{"compound": "BaCu2GeSe4", "space_group": "I222", "system": "+1.5% biaxial strain in the (001) plane, other dimensions held", "method": "DFT-PBEsol", "remark": "doubtful: the gap is so narrow that the bands may be crossed or inverted", "calculated direct gap E_g,dir [eV]": 0.054, "expt.": "unstrained BaCu2GeSe4 (P3121): band gap = 1.88 eV (powder)"}
{"compound": "GaIr₃Ti₂", "space_group": "P4/mmm, No. 123", "method": "rVV10", "volume [Å3/atom]": 15}